{"formula": "Ba4Mg2AgAuSn4", "sg": "Imm2", "xc": "HSE12s", "calculated E_gap [eV]": 0.0}
{"formula": "monoclinic AsPZn", "sg": "Cm", "case": "lattice parameters set to HgAsP values", "xc": "DFT-HSE06", "calculated E_gap [eV]": 0.5}
{"formula": "tetragonal AlGa6N8Sc", "sg": "P-42m", "xc": "DFT-HSE06", "calculated E_gap [eV]": 3.7}
{"formula": "orthorhombic MgV5", "sg": "Cmmm", "case": "lattice parameters set to V5Al values", "xc": "DFT-HSE06", "calculated E_gap [eV]": 0.0}
{"formula": "tetragonal Mn8Pd", "sg": "I4/mmm", "xc": "optB88-vdW", "calculated E_gap [eV]": 0.0}
{"formula": "monoclinic BaS4Sn2Sr", "sg": "P2/m", "xc": "DFT-HSE06", "calculated E_gap [eV]": 1.8}
{"formula": "luzonite-type Ga3InN4", "case": "-1% [110] uniaxial strain", "xc": "DFT-HSE06", "calculated E_gap [eV]": 2.1, "observed": "Ga3InN4 (alloy, P63mc): band gap 2.55 eV (film, 105 nm, 295 K, optical transmission)"}
{"formula": "monoclinic CdHg3O4", "sg": "Pm", "xc": "HSE06+D3(BJ)", "calculated E_gap [eV]": 1.5}
{"formula": "tetragonal SSeZn2", "sg": "P-4m2", "case": "biaxially strained by +2.4% in the (001) plane, cell otherwise fixed", "xc": "DFT-HSE06", "calculated E_gap [eV]": 2.6}
{"formula": "monoclinic AlCu2InO4", "sg": "C2/m", "xc": "DFT-r2SCAN", "calculated E_gap [eV]": 1.3}
{"formula": "orthorhombic NiPdV4", "sg": "Cmmm", "case": "biaxially strained by +3% in the (001) plane, cell otherwise fixed", "xc": "DFT-HSE06", "calculated E_gap [eV]": 0.0}
{"formula": "antifluorite Na2O", "xc": "B3PW91", "calculated E_gap [eV]": 3.9}
{"formula": "tetragonal HfNb2O4", "sg": "I4_1/amd", "xc": "DFT-PBEsol", "calculated E_gap [eV]": 0.0}
{"formula": "hexagonal CNNbTi", "sg": "P-6m2", "xc": "DFT-HSE06", "calculated E_gap [eV]": 0.0}
{"formula": "tetragonal Ag2BO4Sc", "sg": "I-4", "case": "lattice parameters set to Ag2AlBO4 values", "xc": "DFT-HSE06", "calculated E_gap [eV]": 2.3}
{"formula": "tetragonal Mg2SeTe3Zn2", "sg": "P-4m2", "xc": "DFT-HSE06", "calculated E_gap [eV]": 2.5}
{"formula": "monoclinic Ag2BeBrI3", "sg": "Cm", "xc": "DFT-PBEsol", "calculated E_gap [eV]": 2.3}
{"formula": "trigonal As3Ga2In4P3", "sg": "P3m1", "case": "P = 3 GPa", "xc": "MGGAC", "calculated E_gap [eV]": 1.3}
{"formula": "Zr2MgIn", "sg": "Cmmm", "xc": "DFT (LDA)", "calculated E_gap [eV]": 0.0}
{"formula": "tetragonal AuIr2Zn3", "sg": "P4/mmm", "xc": "DFT-HSE06", "calculated E_gap [eV]": 0.0}
{"formula": "orthorhombic Ga4InP5", "sg": "Imm2", "xc": "HSEsol", "calculated E_gap [eV]": 2.1}
{"formula": "monoclinic Cl4HfZr", "sg": "Pm", "xc": "HSE06+D3", "calculated E_gap [eV]": 1.4}
{"formula": "AlB5N6", "sg": "P3m1", "case": "+0.75% biaxial strain in the (0001) plane", "xc": "DFT-PBEsol", "calculated E_gap [eV]": 3.2}
{"formula": "cubic Ca2CdH6", "sg": "Fm-3m", "xc": "evGW0@r²SCAN", "calculated E_gap [eV]": 2.3}
{"formula": "Mo2CoP", "sg": "Amm2", "xc": "DFT-PBEsol", "calculated E_gap [eV]": 0.0}
{"formula": "orthorhombic SiTa5", "sg": "Cmmm", "xc": "DFT-HSE06", "calculated E_gap [eV]": 0.0}
{"formula": "wurtzite OZn", "case": "+2% [11-20] uniaxial strain", "xc": "mTASK", "calculated E_gap [eV]": 2.1, "observed": "unstrained OZn (wurtzite, P63mc): band gap 3.2 eV"}
{"formula": "orthorhombic AsMg2N3", "sg": "Cmc2_1", "xc": "MN12-SX", "calculated E_gap [eV]": 4.3}
{"formula": "tetragonal Br4Si", "sg": "I-42m", "case": "P = 4 GPa", "xc": "GW (G0W0 from PBEsol)", "calculated E_gap [eV]": 6.1}
{"formula": "orthorhombic N2PbTiZr", "sg": "Cmcm", "case": "lattice parameters set to ZrTiPbO2 values", "xc": "PBEsol+SOC", "calculated E_gap [eV]": 0.0}
{"formula": "rhombohedral MgPb4SSe4", "sg": "R3m", "xc": "PBEsol0", "calculated E_gap [eV]": 1.7}
{"formula": "La2AuCu", "sg": "Pm", "xc": "SG4", "calculated E_gap [eV]": 0.0}